When YTaO4 (space group P-4m2) (at 6 GPa) is calculated with HSEsol, the calculated minimum direct band gap is 4.315 eV. Measurements on YTaO4 (C2/c) at ambient pressure find a band gap of 5.0 eV (transmittance).
When ZrSiC$_2$ (space group P4/mmm, tetragonal) is calculated with SevenNet-l3i5 (machine-learned potential) (remark: doubtful: it relaxed to a cell whose proportions differ from the given one's by over 8%), the minimum optical phonon frequency ω$_{min}$ at the Γ point (imaginary modes negative) is -368.5 cm^-1.
When rutile tungsten(IV) oxide (space group P4$_2$/mnm, tetragonal) is calculated with PBE, the theoretical density is 10.56 g/cm3, the average nearest-neighbour interatomic distance is 1.987 Å, the lattice parameter a is 5.005 Å, the unit-cell parameter c is 2.710 Å and the mean bond length between the W site and its 6 nearest neighbours is 2.036 Å. As measured, WO2 (monoclinic, P21/c) has a density of 10.82 g/cm³ (X-ray density).
When GaAl$_5$N$_6$ (space group P31m, trigonal) ((11-20) plane strained biaxially by +1%) is calculated with PBE, the strain perpendicular to the (11-20) plane is -0.586 %.
When MgHg$_3$Zn$_2$S$_6$ (space group P3m1, trigonal) is calculated with HSE06@PBE, the calculated band gap E$_g$ is 1.2 eV.
When corundum divanadium trioxide is calculated with HSE06, the highest spin moment of any atom is 1.517 μB. In experiments on V2O3 (R-3c), the ordered moment is 1.2 μB (for V).
When niobium monophosphide (space group Fm-3m, cubic) is calculated with PBE (remark: doubtful), the electronic density of states near the Fermi level (within about 0.2 eV) is 0.744 states/eV per atom and the average band velocity magnitude at E$_F$ is 6.832 10⁵ m/s.
We ran PET-OMat-S (machine-learned potential) on Sn7C (space group P-43m) (-4.5% biaxial strain in the (001) plane, other dimensions held) and found that its minimum optical phonon frequency ω$_{min}$ at the Γ point (imaginary modes negative) is 14.63 cm^-1.
We ran PBEsol on V$_3$Mo (space group Fm-3m, cubic) (remark: without LO-TO splitting) and found that its maximum zone-center phonon frequency (no LO-TO splitting) is 290 cm^-1.
When dialuminum triselenide (space group R3, rhombohedral) is calculated with r²SCAN, the V/N is 25 Å3/atom. Experimentally, Al2Se3 (Cc) has a volume of 24.63 Å³/atom (diffraction).
We ran PBE on cristobalite-type germanium(IV) oxide (space group P4$_1$2$_1$2, tetragonal) and found that its energy relative to the C2221 phase is -28.22 meV per atom.
We ran PBE0@PBE on SnGe$_7$Se$_8$ (space group Cm, monoclinic) ((001) plane strained biaxially by +1.6%) (remark: doubtful: the k-points may have missed a band edge, or a crossing of bands) and found that its calculated band gap E$_g$ is 2.2 eV.